Calculated properties

| Compound | Symmetry | System | expt. | Functional | Remark | Result |
|---|---|---|---|---|---|---|
| C2H6Zn | P21/c | - | b = 7.497 Å (single crystal, 150 K, single-crystal X-ray diffraction, on the paper's own axes) | HSE06+D3 | - | unit-cell edge length b 6.832 angstrom; mass density 1.767 g/cm³; mean nearest-neighbour (NN) spacing 1.187 angstrom; cell angle beta (conventional cell) 119.5 °; distance from carbon to the closest atom in its first coordination shell 1.093 angstrom; maximum distance from C to its first-shell neighbors 1.094 angstrom |
| Ga4SSe3Te2 | R3m | - | - | r2SCAN+D3(BJ) | - | mass density 5.820 g/cm³; mean nearest-neighbour (NN) spacing 2.577 angstrom; length of lattice vector a 3.736 angstrom; lattice constant c 56.86 angstrom; average distance from the Ga site to its first coordination shell 2.648 angstrom |
| Al5N3PAs | Imm2 | +0.5% biaxial strain in the (010) plane | - | HSE06 | - | calculated E_g 0.4 eV |
| VPd3 | P63/mmc | +1.5% biaxial strain in the (0001) plane, other dimensions held | - | HSE06 | - | electronic density of states near the Fermi level (within about 0.2 eV) 0.515 states/eV per atom; spin polarization near E_F 54.15 %; largest atomic spin magnetic moment 2.123 μB |
| In3Al3As5Sb | P3m1 | on the lattice of In3Al3P5Sb | - | PBEsol | - | reflectance (589 nm) 37.18 %; refractive index at a wavelength of 589 nm 4.064; extinction coefficient at 589 nm 0.483; refractive index at a wavelength of 193 nm 1.076; extinction coefficient at 193 nm 2.564 |
| GdRhGa | P-62m | - | - | BEEF-vdW | - | formation energy -0.8 eV per atom |
| Hf2CoIn | P4/mmm | spins ferromagnetic | - | HISS | - | magnetization M 0.3 μB/atom |
| Ba3Mn2FeO9 | P3m1 | - | - | r2SCAN+rVV10 | - | electronic density of states near the Fermi level (within about 0.4 eV) 0.448 states/eV per atom; spin polarization near E_F 33.20 %; largest atomic spin magnetic moment 3.543 μB |
| YSc2In2N5 | R3m | +0.75% uniaxial strain along [0001] | - | r2SCAN | - | average volume per atom 13 Å³/atom |
| LiLa2RuO6 | C2/m | - | LiLa2RuO6 (P21/c): ordered moment = 2.2 μB (for Ru, give or take 0.2, by neutron diffraction) | TASK | - | largest atomic spin magnetic moment 2.082 μB |
| MgBiF6 | C2/m | - | - | PET-MAD-S 1.6 (machine-learned potential) | doubtful: it includes the strain energy of another functional's geometry | formation energy -2.7 eV per atom |
| CrCu3 | Pmmn | - | - | PET-OMat-S (machine-learned potential) | not the ground state | lowest zone-center optical phonon frequency (negative if imaginary) 109.8 cm^-1 |
| CaH2Se2 | P-3m1 | - | - | r2SCAN+rVV10 | - | average volume per atom 22 Å³/atom |
| Rb2I3BrF2 | Cmcm | Amm2 order with 50% unlike pairs | - | optB88-vdW | doubtful: it includes the strain energy of another functional's geometry | relative energy vs. I4mm ordering -3.435 meV per atom |
| Sn3Si6C | Imm2 | -0.5% biaxial strain in the (001) plane | - | mBEEF | doubtful: the k-mesh, or the interpolation on it, may be too coarse | electronic density of states near the Fermi level (within about 0.2 eV) 0.127 states/eV per atom |
| Tl2NiV3O8 | R-3m | - | - | PBE+U | - | length of lattice vector a 6.344 angstrom; lattice constant c 15.52 angstrom |
| MnInAl2 | I4/mmm | - | - | HSE06 | doubtful | lowest zone-center optical phonon frequency (negative if imaginary) 100.4 cm^-1 |
| Ta3Ni | Pm-3n | on the lattice of Ta3Pd | - | MS-B86bl | - | electronic density of states near the Fermi level (within about 0.2 eV) 1.001 states/eV per atom; largest atomic spin magnetic moment 0.000 μB |
| Nb4Mn4Ni4GaSi3 | P-43m | - | - | PBEsol | - | mass density 8.107 g/cm³; mean nearest-neighbour (NN) spacing 2.518 angstrom; length of lattice vector a 5.855 angstrom; mean bond length between the Si site and its 8 nearest neighbours 2.528 angstrom |
| RuAu7 | Fm-3m | - | - | WC | - | electronic density of states near the Fermi level (within about 0.2 eV) 0.914 states/eV per atom |
| Ba2La2Cu2Se3S3 | Pm | +4.5% biaxial strain in the (001) plane | - | B3PW91 | - | calculated minimum direct band gap 2.428 eV |
| MnNi2As | P4/mmm | -0.8% biaxial strain in the (001) plane | - | r2SCAN | - | electronic density of states near the Fermi level (within about 0.4 eV) 0.564 states/eV per atom; spin polarization near E_F -18.88 %; largest atomic spin magnetic moment 3.676 μB |
| V2FeNi3 | P4/mmm | - | - | PBEsol | - | Hill shear modulus 98.84 GPa; VRH Young's modulus 258.0 GPa; elastic stiffness coefficient c11 409.0 GPa; elastic stiffness coefficient c12 76.31 GPa; elastic stiffness coefficient c13 166.4 GPa; elastic stiffness coefficient c33 352.1 GPa |
| tetrabromomethane phase II | - | at 8 GPa | CBr4 (C2/c) at ambient pressure: volume = 31.88 Å³/atom (diffraction) | rVV10 | - | average volume per atom 22 Å³/atom |
| Sc2MnCuSi4 | Amm2 | on the lattice of Sc2MnCuGa4 | - | PBEsol | - | magnetization M 0.1 μB/atom |
| 27H-carborundum | - | +1% uniaxial strain along [11-20] | - | EDIP (force field) | - | elastic strain energy 1.213 meV per atom; applied uniaxial stress (σ > 0 for tension) 3.732 GPa |
| CuLaPd | P-62m | - | - | optPBE-vdW | - | average volume per atom 22 Å³/atom |
| Pd3Co | P63/mmc | - | - | PBEsol | - | calculated E_g 0.0 eV |
| Mn2Pd3Ag4Au2 | C2/m | spins ferromagnetic | - | AM05 | doubtful: it includes the strain energy of another functional's geometry | formation energy 0.0 eV per atom |
| Cd5Be3S7Te | Cm | -3% uniaxial strain along [010] | - | MACE-MPA-0 (machine-learned potential) | - | elastic strain energy 3.552 meV per atom; applied uniaxial stress (σ > 0 for tension) -1.736 GPa |
| Ti3VRu2Si4 | Amm2 | - | - | PBEsol+DMFT | - | largest long-lived d-shell local moment in the paramagnetic state 0.846 μB; maximum instantaneous local moment of a d shell 2.053 μB; quasi-particle mass in units of the bare band mass 1.551 |
| Ca4ZnO5 | I4 | - | - | MACE-MPA-0 (machine-learned potential) | - | average volume per atom 13 Å³/atom |